Simulation summary

- As₂₇Ga₂₆Mo [F4̄3m]: r2SCAN meta-GGA shear modulus 45 GPa, Young's modulus 112 GPa
- TlS (thallium monosulfide) [R3̄m], (101̄7) facet: r2SCAN meta-GGA surface energy 0.22 J/m²
- Sc3ZrO6 [P21/m]: r2SCAN+rVV10 density 4.87 g/cm³, energy above competing phases 59 meV/atom, cohesive energy 7.32 eV/atom, states at Fermi level 0.06 per eV per atom
- Mg3HgS4 [P-43m]: a calculation of effective masses (r2SCAN on HSE06's structure, without spin-orbit coupling) distance from the electrons' edge to the other spin's 0.00 eV, electrons' distance to the next band at their edge 1.80 eV, holes' least distance to the next band, among the states near their edge 0.00 eV, hole mass in the lightest direction 1.35 mₑ, hole mass in the heaviest direction 1.35 mₑ, distance from the holes' edge to the other spin's 0.00 eV
- Fe2CoSn3 [Cmmm]: r2SCAN meta-GGA net moment 1.11 μB per atom
- HfGeO₄ (hafnium germanate) [I4₁/a]: HSE06 hybrid DFT electronic permittivity 4.11, lowest optical vibration at Γ 145 cm⁻¹, highest vibration at Γ, with the longitudinal shift 841 cm⁻¹
- Ba₃Ir₂LiO₉ [P6₃/mmc]: r2SCAN meta-GGA (remark: the magnetic order is undecided) net moment 0.00 μB per atom
- melilite-type Be₂GeLa₂O₇: r2SCAN meta-GGA computed band gap 4.90 eV
- BiCZr₃ [Cmcm], (130) facet: r2SCAN meta-GGA work function 3.79 eV
- Mn6RhPt [P4/mmm]: r2SCAN meta-GGA energy of the cheapest swap of two unlike atoms 0.04 eV
- scheelite-type yttrium orthovanadate, Nb_V: r2SCAN, against HSE06's band edges defect's donor level, below the conduction-band bottom 3.98 eV, defect's deepest level, from the nearer band edge 0.42 eV
- AcSn₅ [Immm]: r2SCAN meta-GGA shear modulus 26 GPa, Young's modulus 66 GPa
- InSbSe₃ [Cmc2₁]: rev-vdW-DF2 net moment 0.00 μB per atom
- TiSe3 [P21/m]: r2SCAN+rVV10 computed band gap 0.18 eV
- Au₄In₇La₃ [C2/m], (112) facet: r2SCAN meta-GGA (remark: on (112), N next to In and La, H to Au and La) energy of NH3's fragments side by side in r2SCAN -0.47 eV
- LuNaTe₂ [R3̄m]: r2SCAN+rVV10 density 6.26 g/cm³, energy above competing phases -108 meV/atom, cohesive energy 4.17 eV/atom
- CaAl₄O₇ (calcium dialuminate) [C2/c]: r2SCAN meta-GGA energy of formation -3.32 eV per atom [measured: formation enthalpy = -4004 kJ/mol (298 K)]
- Pt₃Sb₄Se₂ [P31m], (0001) facet: RPA, on RPBE's structures (remark: relaxed again to a volume 9% larger than its try's) adsorption energy of CO in the RPA -0.07 eV
- LiZnN (lithium zinc nitride) [F4̄3m]: HSE06 hybrid DFT computed least direct gap 1.89 eV, density 4.97 g/cm³, energy above competing phases -73 meV/atom [measured: band gap = 1.91 eV (at an unstated temperature), density = 4.61 g/cm³ (antifluorite type)]
- AuRbSe [Cmcm]: DD-r2SCANH with spin-orbit coupling excess of the least direct gap over the band gap by DD-r2SCANH 0.33 eV
- BaCuDyTe₃ [Cmcm], (130) facet: r2SCAN+rVV10 (remark: 4f levels left out) ionization potential 4.25 eV
- KLuSe₂ [R3̄m]: HSE06 hybrid DFT computed band gap 2.84 eV
- Bi₂Ni₃Sb [Cmcm]: r2SCAN meta-GGA (remark: with spin-orbit coupling) energy above competing phases 67 meV/atom
- AgCu₃ [P4/nmm], Hᵢ: r2SCAN meta-GGA binding energy of one added H atom -0.38 eV, volume that one added H atom takes up 2.5 Å³, change of the cell's net moment with one H atom added 0.00 μB
- Ag₂GeO₆Te [R3]: HSE06 hybrid DFT net moment 0.00 μB per atom
- PtZn₄ [I4/m]: r2SCAN meta-GGA energy of formation -0.35 eV per atom
- AuInO₂ [R3̄m]: r2SCAN meta-GGA electrons' distance to the next band at their edge 3.73 eV, holes' least distance to the next band, among the states near their edge 0.89 eV, hole mass in the lightest direction 0.47 mₑ, hole mass in the heaviest direction 2.81 mₑ, distance from the holes' edge to the other spin's 0.00 eV, holes' distance to the next band at their edge 0.99 eV
- LaScPt [P4/nmm], (103) surface: r2SCAN+rVV10 work function 3.08 eV
- anti-CdI2-type dititanium oxide: r2SCAN meta-GGA highest vibration at Γ, without the longitudinal shift 498 cm⁻¹
- CdMgTe₂ [P4̄m2]: NEVPT2 energy of Co²⁺'s ⁴T1(F) band 0.631 eV, energy of Co²⁺'s ⁴T1(P) band 2.24 eV
- MgO [Pm-3m]: r2SCAN meta-GGA density 3.71 g/cm³, energy above competing phases 810 meV/atom, cohesive energy 4.44 eV/atom [measured: MgO (Fm-3m): cohesive energy = 1000 kJ/mol; MgO (periclase, cubic, Fm-3m): density = 3.6 g/cm³]
- Al₂Ba₃P₄ [C2/c]: HSE06 with spin-orbit coupling excess of the least direct gap over the band gap by HSE06 with spin-orbit coupling 0.00 eV, narrowing of HSE06's band gap by spin-orbit coupling 0.01 eV